Computed values

Pb2FeTaO6 [Fm-3m] / HSE06 hybrid DFT (remark: not the ground state) / calculated maximum gap around the Fermi energy: 2.662 eV / calculated gap between the highest occupied and lowest unoccupied levels: 2.662 eV / max. atomic spin moment m_s: 4.250 μB [expt.: Pb2FeTaO6 (alloy, R3m): ordered moment = 3.08 μB (for Fe, 10 K, neutron powder diffraction)]
As2Te3 [C2/m], sheet, 1 layer / optB88-vdW / calculated electronic band gap: 0.7 eV [expt.: bulk As2Te3 (monoclinic, C2/m): band gap = 1.0 eV (0 K)]
Pb2SeTe [R-3m], (11-20) surface, 6.8 Å film / DFT (PBE) / E_surf: 0.4 J m⁻²
Fe4Pt5Ni7 [Cmm2] / vdW-DF-cx (remark: doubtful: it includes the strain energy of another functional's geometry) / formation energy per atom: -0.1 eV/atom
alpha-Ti3Au [Pm-3m, No. 221], (111)-oriented surface, 13.9 Å film / EAM (force field) / E_surf: 1.1 J m⁻²
Pb2CdHg2Ni [R-3m, No. 166], (11-20)-oriented surface, 7.0 Å film / DFT (PBE) / DOS near E_F (about ±0.2 eV): 0.474 states/eV per atom
Si2CGe [R3m], (11-20) surface, 10.1 Å film / DFT-LDA / work function: 4.6 eV
B2 AlRu [Pm-3m, No. 221], (110)-oriented surface, 10.6 Å film / DFT (PBE) / ⟨d_NN⟩: 2.589 angstrom / slab thickness d between the centres of the outermost atoms: 8.457 angstrom / shortest interatomic distance d_min: 2.583 angstrom
Ga2Li2S3O [Pc, No. 7] / DFT (PBEsol) / mass per unit volume: 3.211 g/cm^3 / ⟨d_NN⟩: 2.049 angstrom / unit-cell edge length a: 5.821 angstrom / b: 6.370 angstrom / c-axis lattice parameter: 9.232 angstrom / lattice parameter β (conventional cell): 126.7 deg
IrRuO4 [Cmmm, No. 65] / DFT (PBEsol) / formation energy per atom: -1.0 eV/atom
ZrTi3Si8 [Cm], neutral Si vacancy (site 4 of 6), 24-atom cell, from the pure elements / r2SCAN meta-GGA (remark: doubtful: it includes the strain energy of another functional's geometry) / E_f: 1.4 eV
4H-Cu / DFT (PBEsol) / DOS near E_F (about ±0.2 eV): 0.315 states/eV per atom / average Fermi velocity: 10.14 10⁵ m/s
Ru2GeSi [P21], (100) surface, 9.6 Å film / DFT (PBE) / work function: 4.6 eV
BiP [R3m, No. 160], (11-20)-oriented surface, 12.2 Å film / PW91 (remark: doubtful: it includes the strain energy of another functional's geometry) / E_surf: 0.4 J m⁻²
LuGaO3 [C2/m] / DFT (PBEsol) (remark: without LO-TO splitting) / top zone-centre optical mode: 713 cm-1
Al6C3SeS2, (10-10)-oriented slab, about 10 Å thick ({11-20} on the underlying hexagonal axes), with Ga for the outermost Al / DFT (PBEsol) / valence band maximum below the vacuum level: 5.0 eV